Calculated properties

According to DD-RSH-CAM, PbLa2ZrO6 (R32) has a theoretical E_gap of 3.5 eV.
According to DFT-PBEsol, CoTi4Se8 (C2/m) (remark: without LO-TO splitting) has an ω_max(Γ) of 317 1/cm.
According to HSE06+D3, C11H24Cl6Ga2Te2 (P-1) has a lattice parameter a of 6.569 angstrom, a unit-cell edge length b of 12.82 angstrom, a c lattice constant of 14.38 angstrom, a crystallographic density Dx of 2.112 g/cm^3, a ⟨dNN⟩ of 1.349 angstrom and a d_min(C–first shell) of 1.089 angstrom. Experimentally, C11H24Cl6Ga2Te2 (P-1) has a = 6.435, b = 13.119, c = 14.261 Å (100 K, X-ray diffraction, on the paper's own axes).
According to DFT (LDA), Hf4S6SeTe (P3m1) has an electronic DOS in a window of about ±0.4 eV centered on the Fermi energy of 0.199 states/eV per atom.
According to DFT-PBEsol, Th3P4-type La3Te4 has an electronic DOS in a window of about ±0.4 eV centered on the Fermi energy of 0.730 states/eV per atom.
At the DFT-HSE06 level, LaSH (P-6m2) shows a theoretical minimum vertical band gap of 3.357 eV.
At the HSE12s level, SnTiBa2S6 (P4mm) ((001)-plane biaxial strain: -0.8%) shows a theoretical minimum vertical band gap of 0.656 eV.
According to DFT-r2SCAN, Ba2TiSnO6 (P4/mmm) (+1.8% shear strain between [001] and [110]) has a theoretical minimum vertical band gap of 3.253 eV.
According to DFT-PBEsol, B11 AgTi (P4/nmm) has a lattice parameter a of 2.865 angstrom, a c lattice constant of 8.078 angstrom, a crystallographic density Dx of 7.800 g/cm^3 and a ⟨dNN⟩ of 2.813 angstrom. Experimentally, it has a = 2.903 Å.
According to EAM (force field), Cu7Ag2 (P-31m) (+3% shear strain between [0001] and [1-100]) has a strain energy per atom of 1.497 meV atom⁻¹ and a shear stress τ of 1.209 GPa.
At the optPBE-vdW level, CrSrO2 (P4/mmm) ((100)-plane biaxial strain: -1%) shows a net magnetic moment μ of 0.0 μB/atom.
At the DFT-PBEsol level, GaEr3O (Pm-3m) shows a crystallographic density Dx of 9.725 g/cm^3, a ⟨dNN⟩ of 2.516 angstrom, a lattice parameter a of 4.646 angstrom and an avg. NN distance at the Er site (2 neighbors) of 2.323 angstrom.
According to DFT-PBEsol, NiRuTiSi3 (Pm) has an electronic DOS in a window of about ±0.4 eV centered on the Fermi energy of 0.445 states/eV per atom.
According to DFT-r2SCAN, TaNb2VN4 (Pmm2) (+1% biaxial strain in the (001) plane) has a maximum first-shell bond length around vanadium of 2.170 angstrom and a strain perpendicular to the (001) plane of -0.585 %.
At the DFT-r2SCAN level, KGaBiH (P3m1) shows a G_Hill of 16.70 GPa, a Young's modulus (Voigt–Reuss–Hill average) of 40.85 GPa, an elastic constant C11 of 68.69 GPa, an elastic constant C12 of 19.65 GPa and an elastic constant C13 of 10.90 GPa.
According to DFT-r2SCAN, In5Pt2Hf4 (P2/m) ((001)-plane biaxial strain: -0.75%) has a maximum first-shell bond length around indium of 3.375 angstrom and a strain perpendicular to the (001) plane of 0.630 %.
According to GW (G₀W₀@r2SCAN), C12H10Br2ZnN2O4 (P-1) has a theoretical minimum vertical band gap of 4.928 eV.
At the M11-L level, AlSbSe (P21/m) (keeping the AlAsSe lattice) (remark: doubtful) shows a hole conductivity effective mass (directional harmonic mean) of 0.469 mₑ.
According to DFT-PBEsol, CaLiH3 (Pm-3m) has a hole conductivity effective mass (directional harmonic mean) of 0.254 mₑ, a G_Hill of 56.68 GPa, a Young's modulus (Voigt–Reuss–Hill average) of 123.9 GPa, an elastic constant C11 of 137.5 GPa, an elastic constant C12 of 7.26 GPa and an elastic constant C44 of 51.65 GPa.
At the LAK level, TaRh2 (Immm) (on the lattice of TaPd2) shows an electronic DOS in a window of about ±0.2 eV centered on the Fermi energy of 0.988 states/eV per atom and an avg. Fermi velocity vF of 3.277 10⁵ m/s.
At the DFT-PBEsol level, NiCs2Br5 (P4/mmm) shows an E_form of -1.2 eV per atom.
At the DFT-PBEsol level, SnRhHfLi (F-43m) shows a volume of 16 Å^3/atom.
At the PBEsol+DMFT level, SnVGe (P3112) shows a maximum long-time d-shell magnetic moment in the paramagnetic phase of 0.478 μB, a largest instantaneous d-electron local moment of 2.020 μB and a quasiparticle mass enhancement 1/Z of 1.440.
At the PBEsol+DMFT level, NbZr2B4 (Immm) shows a maximum long-time d-shell magnetic moment in the paramagnetic phase of 0.025 μB, a largest instantaneous d-electron local moment of 1.669 μB and a quasiparticle mass enhancement 1/Z of 1.012.